DFT results

Calculations on the neutral point defect O_i in trigonal CoH6LiNa2 [P-3m1] (60 atoms/cell) with HSE yield a calculated widest band gap in the vicinity of the Fermi level of 4.020 eV and a calculated energy gap between occupied and unoccupied states of 4.020 eV.

Calculations on the point defect Te_As (next to 3 Ga and 1 In) in monoclinic As2Ga2InP [Cm] (substitution level 1/12) with r²SCAN+D4 yield a calculated widest band gap in the vicinity of the Fermi level of 0.895 eV and a calculated energy gap between occupied and unoccupied states of 0.000 eV.

With HSE, we obtain for Ga substituting for In (site 1 of 4) in a sheet of In4Se3S (25% Ga) a calculated widest band gap in the vicinity of the Fermi level of 2.347 eV and a calculated energy gap between occupied and unoccupied states of 2.347 eV.

Calculations on the neutral point defect As_P (site 1 of 3) in monoclinic Al6As2P3Sb [Cm] (36 atoms/cell) with HSE yield a calculated widest band gap in the vicinity of the Fermi level of 1.461 eV and a calculated energy gap between occupied and unoccupied states of 1.461 eV.

When EuGeHgSe4 (Ama2) is measured, the band gap is 1.97 eV (orthorhombic). Calculations on orthorhombic EuGeHgSe4 [Ama2] with HSE yield a calculated widest band gap in the vicinity of the Fermi level of 1.244 eV, a calculated energy gap between occupied and unoccupied states of 1.244 eV and a maximum spin magnetic moment on a single atom of 6.946 μB.

With HISS, we obtain for the point defect Ta_Zr in K2NiF4-type Ba2O4Zr (substitution level 1/5) a calculated widest band gap in the vicinity of the Fermi level of 4.664 eV and a calculated energy gap between occupied and unoccupied states of 0.000 eV.

In the lab, undoped MgTiO3 (R-3) shows a band gap of 3.7 eV (298 K). With r²SCANh, we obtain for the point defect Br_O in ilmenite magnesium titanium trioxide (substitution level 1/24) a calculated widest band gap in the vicinity of the Fermi level of 2.876 eV, a calculated energy gap between occupied and unoccupied states of 1.704 eV, a net magnetic moment of the simulation cell (spin only) of 1 μB and a maximum spin magnetic moment on a single atom of 0.392 μB.

Calculations on the point defect Te_Cu in 2H-copper aluminum dioxide (substitution level 1/8) with HSE yield a calculated widest band gap in the vicinity of the Fermi level of 1.647 eV and a calculated energy gap between occupied and unoccupied states of 0.000 eV.

With GGA-PBEsol, we obtain for the neutral point defect O_i in tetragonal Al2InN4Y [I-4] (40 atoms/cell) a calculated widest band gap in the vicinity of the Fermi level of 1.722 eV and a calculated energy gap between occupied and unoccupied states of 1.722 eV.

Calculations on trigonal Ba3Hf2MnO9 [P-3m1] with HSE yield a calculated widest band gap in the vicinity of the Fermi level of 3.721 eV, a calculated energy gap between occupied and unoccupied states of 3.721 eV and a maximum spin magnetic moment on a single atom of 2.776 μB.

With DD-r²SCANH, we obtain for the neutral point defect H_i in monoclinic ordered Ga0.875Al0.125P [Pm] (32 atoms/cell) a calculated widest band gap in the vicinity of the Fermi level of 0.983 eV, a calculated energy gap between occupied and unoccupied states of 0.781 eV, a net magnetic moment of the simulation cell (spin only) of 1 μB and a maximum spin magnetic moment on a single atom of 0.174 μB.

Calculations on the point defect P_Te (site 4 of 4) in orthorhombic GeTe4Ti [Cmc2_1] (substitution level 1/24) with HSE06+D3(BJ) yield a calculated widest band gap in the vicinity of the Fermi level of 0.438 eV and a calculated energy gap between occupied and unoccupied states of 0.000 eV.

With MGGAC, we obtain for trigonal CaF6NaY [P3] a calculated widest band gap in the vicinity of the Fermi level of 8.876 eV and a calculated energy gap between occupied and unoccupied states of 8.876 eV.

With DD-r²SCANH, we obtain for orthorhombic ordered HfSn0.5Ge0.5O4 [Cmm2] a calculated widest band gap in the vicinity of the Fermi level of 5.361 eV and a calculated energy gap between occupied and unoccupied states of 5.361 eV.

Measurements on undoped AgCd2GaSe4 (Pmn21) find a band gap of 1.7 eV (293 K, optical absorption edge). Calculations on the neutral point defect Va_Se (next to 1 Ag and 3 Cd) in monoclinic AgCd2GaSe4 [Cm] (32 atoms/cell) with HSE yield a calculated widest band gap in the vicinity of the Fermi level of 0.976 eV and a calculated energy gap between occupied and unoccupied states of 0.976 eV.

Calculations on the neutral point defect Va_Si (next to 4 Si) in a sheet of SeSi2 (24 atoms/cell) with HSE12s yield a calculated widest band gap in the vicinity of the Fermi level of 0.824 eV and a calculated energy gap between occupied and unoccupied states of 0.824 eV.